Q: What does r2SCAN+rVV10 give for Ta5Sb4 [I4/m]?
A: The cell volume per atom is 20.8 Å³ per atom.
When Ta5Sb4 (I4/m) is measured, the volume is 20.62 Å³/atom (293 K, diffraction).

Q: What does r2SCAN+rVV10 give for YBe3As3 [R-3]?
A: The cell volume per atom is 17.8 Å³ per atom.

Task: estimate the DFT (r2SCAN) result for SrPdCu [Imma].
Answer: cell volume per atom 19.4 Å³ per atom

Q: What does DFT (r2SCAN) give for CaTa3S6 [P63/mcm]?
A: The cell volume per atom is 20.8 Å³ per atom.

Q: What does r2SCAN+U give for Ni16ZrSi15O48 [P1]?
A: The cell volume per atom is 10.5 Å³ per atom.

Q: What does r2SCAN+rVV10 give for MgSbF5 [P21/c]?
A: The cell volume per atom is 13.4 Å³ per atom.

Task: estimate the r2SCAN+U result for CaZn(CO3)2 [R-3].
Answer: cell volume per atom 10.7 Å³ per atom

Task: estimate the DFT (r2SCAN) result for In2(BO2)(BO3) [P1] (no spin).
Answer: cell volume per atom 11.7 Å³ per atom

Task: estimate the OFR2 result for VPt5 [Cmmm].
Answer: cell volume per atom 14.7 Å³ per atom

Task: estimate the r2SCAN+rVV10 result for Sc3SbN2 [P63/mmc].
Answer: cell volume per atom 14.8 Å³ per atom

Q: What does HSE06+D3 give for LaGaSe2 [Cmcm]?
A: The cell volume per atom is 26.3 Å³ per atom.

Task: estimate the DFT (r2SCAN) result for La5V3O7S6 [Pmmn].
Answer: cell volume per atom 16.7 Å³ per atom

Q: What does DFT (r2SCAN) give for TbCuAl2 [Cmcm]?
A: The cell volume per atom is 18.1 Å³ per atom.

Task: estimate the r2SCAN+rVV10 result for TaReSi [Pnma].
Answer: cell volume per atom 15.0 Å³ per atom

Task: estimate the DFT (r2SCAN) result for La3Pd3Au2 [P-62m].
Answer: cell volume per atom 23.6 Å³ per atom

Q: What does r2SCANh give for BaMg2 [P63/mmc]?
A: The cell volume per atom is 34.0 Å³ per atom.
In experiments on BaMg2 (P63/mmc), the volume is 34.16 Å³/atom (diffraction).